{"formula": "FrKBrCl", "sg": "P2/m, monoclinic", "xc": "PET-MAD-S 1.6 (machine-learned potential)", "bulk modulus B0 [GPa]": 14}
{"formula": "Ga5Al2SbAs6", "sg": "R3m, rhombohedral", "xc": "GGA-PBEsol", "a [Å]": 4.053, "lattice parameter c [Å]": 69.48, "volumetric mass density [g/cm3]": 4.908, "mean nearest-neighbour distance [Å]": 2.464, "shortest Sb nearest-neighbour distance [Å]": 2.555, "maximum first-shell bond length around antimony [Å]": 2.635}
{"formula": "L12-ordered AgCu3", "xc": "LAK", "remark": "doubtful", "electronic density of states near the Fermi level (within about 0.2 eV) [states/eV per atom]": 0.335, "mean Fermi speed [10⁵ m/s]": 9.592}
{"formula": "MgLa2SiO6", "sg": "R-3", "xc": "GGA-PBEsol", "calculated minimum direct energy gap [eV]": 4.177}
{"formula": "monoclinic Cu2GeS3", "xc": "GW (G₀W₀@HSE06)", "calculated E_gap [eV]": 0.9, "observed": "band gap = 1.65 eV (powder, 295 K, quantum-efficiency edge)"}
{"formula": "Rb2ZrCl2Br4", "sg": "C2/m, monoclinic", "case": "-2% uniaxial strain along [010]", "xc": "SCAN", "calculated minimum direct energy gap [eV]": 3.224}
{"formula": "Al3As2Sb", "sg": "P3m1, trigonal", "xc": "GGA-PBEsol", "bulk modulus B0 [GPa]": 64}
{"formula": "ordered CoNiAs0.75P0.25", "sg": "I4mm, tetragonal", "xc": "HSE", "mixing energy relative to CoNiP and CoNiAs in the P4/nmm structure [meV atom⁻¹]": 6.188}
{"formula": "Al2SbBi", "sg": "I-42d, tetragonal", "xc": "mBEEF", "enthalpy of formation [eV atom⁻¹]": -0.1}
{"formula": "Na2YInI6", "sg": "R3, rhombohedral", "xc": "DD-r2SCANH", "calculated E_gap [eV]": 4.2}
{"formula": "NaLiSn2Br6", "sg": "R3", "xc": "GGA-PBEsol", "harmonic mean of the directional hole effective masses [m_e]": 0.802, "GH [GPa]": 5.06, "VRH Young's modulus [GPa]": 13.87, "C11 [GPa]": 23.37, "C12 [GPa]": 16.41}
{"formula": "Sn2Pb2S2TeSe", "sg": "Pm", "xc": "HSE", "calculated E_gap [eV]": 1.0}